{"formula": "CsLiCoF4", "sg": "#14", "xc": "PBE+U", "volume [Å3/atom]": 19.2}
{"formula": "TaGe2", "sg": "#139", "case": "+3% uniaxial deformation along [100], cell otherwise fixed", "xc": "PBEsol", "calculated electronic band gap [eV]": 0.00, "lab value": "unstrained TaGe2 (C40, P6222): band gap = 0 eV (a metal, no gap)"}
{"formula": "Ag", "xc": "GFN1-xTB (tight binding)", "VRH shear modulus G [GPa]": 23.98, "VRH-averaged elastic modulus E [GPa]": 67.18, "C11 [GPa]": 133.5, "C12 [GPa]": 102.9, "C44 [GPa]": 32.40, "Voigt-Reuss-Hill Poisson ratio ν_VRH": 0.401, "lab value": "shear modulus = 28 GPa (single crystal), Young's modulus = 82.7 GPa (isotropic), C11 = 120 GPa (fcc, single crystal, 298 K), C12 = 93 GPa (cubic, single crystal, 298 K, adiabatic), C44 = 46 GPa (cubic, single crystal, 298 K), Poisson's ratio = 0.38 (298 K)"}
{"formula": "Mg4As2O9", "sg": "P-3", "case": "at 8 GPa", "xc": "r2SCAN", "remark": "doubtful", "hole effective mass (harmonic mean over directions) [m_0]": 2.346}
{"formula": "C", "sg": "#227", "case": "biaxial ε∥ = +2%, (110) plane", "xc": "AIREBO (force field)", "volume [Å3/atom]": 5.9, "lab value": "unstrained C (Fd-3m): volume = 5.67 Å³/atom (diffraction)"}
{"formula": "Mg2ZnO3", "sg": "P-3m1", "xc": "PET-OMat-S (machine-learned potential)", "minimum optical phonon frequency ω_min at the Γ point (imaginary modes negative) [cm-1]": 130.7}
{"formula": "TaWSSe3", "sg": "Pm", "case": "+3% uniaxial strain along [100], other dimensions held", "xc": "r2SCAN+D3(BJ)", "electronic DOS in a window of about ±0.4 eV centered on the Fermi energy [states/eV per atom]": 0.296, "ΔE vs. the undeformed cell [meV/atom]": 10.66, "tension-positive uniaxial stress [GPa]": 5.489}
{"formula": "TaNbC2", "sg": "#187", "xc": "LDA", "electronic DOS in a window of about ±0.2 eV centered on the Fermi energy [states/eV per atom]": 0.415, "average band velocity magnitude at EF [10⁵ m/s]": 6.390}